DFT results

crystal & space group & case & method & calculated band gap [eV] & measured \\
\hline
BaZrO3 & I4/mcm & - & HSE06 & 4.7 & BaZrO3 (perovskite, Pm-3m): band gap 5.0 eV (powder, optical spectroscopy) \\
Y3PdAg2 & P4/mmm & at 1 GPa & r2SCAN-L & 0.0 & - \\
Hf3Co4Zn & R-3m & - & GAM & 0.0 & - \\
In2AlN3 & P-3m1 & -1.6% biaxial strain in the (0001) plane & HSE06 & 2.4 & - \\